bromine in Cmce, #64 | HSE06+D3 | cell volume per atom: 36 Å³ per atom [experimental value: volume = 31.89 Å³/atom (5 K, diffraction)]
NaFeO3 in R-3 | r²SCAN | cell volume per atom: 11 Å³ per atom
In2S3 in Cc, -4.5% uniaxial strain along [010] | HSE | calculated band gap: 2.7 eV [experimental value: unstrained In2S3 (β, I41/amd): band gap = 2.0 eV]
Fe2Pd3Pt2Ni in Amm2, -4.5% uniaxial strain along [010] | GGA-PBEsol | magnetic moment per atom: 0.9 μB per atom
VSe in P63/mmc, +1.6% uniaxial strain along [1-100] | r²SCAN (remark: not the ground state) | a: 3.830 Å | cell length c: 6.174 Å | volumetric mass density: 5.560 g cm⁻³ | avg. NN distance rNN: 2.682 Å | minimum first-shell distance around Se: 2.682 Å | maximum distance from Se to its first-shell neighbors: 2.698 Å [experimental value: unstrained VSe (B8_1, P63/mmc): a = 3.66, c = 5.988 Å]
AlPO2Se2 in P1, #1 | r²SCAN | vt (polycrystal): 2.405 km s⁻¹ | ΘD (elastic): 285.1 K
KRb5Au2Br4 in C2/m, #12 | r2SCAN+SOC (remark: doubtful) | me*: 0.80 m0
C4H6N2S2Sn in Pmmn, #59 | r2SCAN+D3(BJ) | cell volume per atom: 14 Å³ per atom [experimental value: volume = 13.92 Å³/atom (174 K, diffraction)]
ZrNi2P2 in I4/mmm | r²SCAN | heat of formation: -0.9 eV per atom
C4Cl3CoO4Ge in R3, at 0.5 GPa | rVV10 (remark: without LO-TO splitting) | top zone-centre optical mode: 2085 cm-1
Pt3GeS4 in Pmm2, #25 | GGA-PBEsol | lowest optical-branch frequency at the BZ center (negative for an imaginary mode): -25.68 cm-1
Ba3RuFe2O9 in P-3m1, #164 | r²SCAN | calculated band gap: 0.0 eV
BaBiS3 in Pm-3m, #221 | HSE12 | average DOS within approximately ±0.2 eV of the Fermi level: 0.174 states/eV per atom | Voigt–Reuss–Hill shear modulus: 30.38 GPa | E_Hill: 77.66 GPa | elastic modulus C11: 114.1 GPa | elastic modulus C12: 30.42 GPa | elastic modulus C44: 24.47 GPa
MoPd3Rh5 in Imm2, #44 | r²SCAN | average DOS within approximately ±0.2 eV of the Fermi level: 0.961 states/eV per atom
AgAu2Pb in Cmc2_1, #36 | GGA-PBEsol (remark: doubtful) | average DOS within approximately ±0.2 eV of the Fermi level: 0.369 states/eV per atom
B11 TiAu in P4/nmm, #129, +2% equibiaxial strain in (001) | DFT-LDA | average DOS within approximately ±0.2 eV of the Fermi level: 0.568 states/eV per atom | average Fermi velocity: 3.712 10⁵ m/s | strain energy Es: 8.387 meV atom⁻¹ | average in-plane stress (tensile positive): 4.287 GPa
CuPo in F-43m, #216 | r2SCAN+SOC | heat of formation: 0.2 eV per atom
Y2WMoSi2C in Cm, #8 | SevenNet-0 (machine-learned potential) | heat of formation: -0.6 eV per atom
HfNbS3Te in P3m1, #156, +0.75% axial strain in the [1-100] direction | HSE (remark: doubtful) | average DOS within approximately ±0.2 eV of the Fermi level: 0.318 states/eV per atom
Fe7Ni in Cmmm, #65, +2.4% equibiaxial strain in (001) | PET-OMat-S (machine-learned potential) | cell volume per atom: 12 Å³ per atom
LiMgPdSn in F-43m, #216 | rev-vdW-DF2 | average DOS within approximately ±0.4 eV of the Fermi level: 0.291 states/eV per atom
Mo3Ag in Pm-3n, #223, with the lattice vectors of Mo3Ir | SCAN+rVV10 | average DOS within approximately ±0.2 eV of the Fermi level: 0.707 states/eV per atom
Cd2AuZn3 in R-3m, #166, -1% equibiaxial strain in (0001) | r²SCAN | cell volume per atom: 17 Å³ per atom
TaVGe in Imma, #74 | MS0 (remark: doubtful: it includes the strain energy of another functional's geometry) | heat of formation: -0.3 eV per atom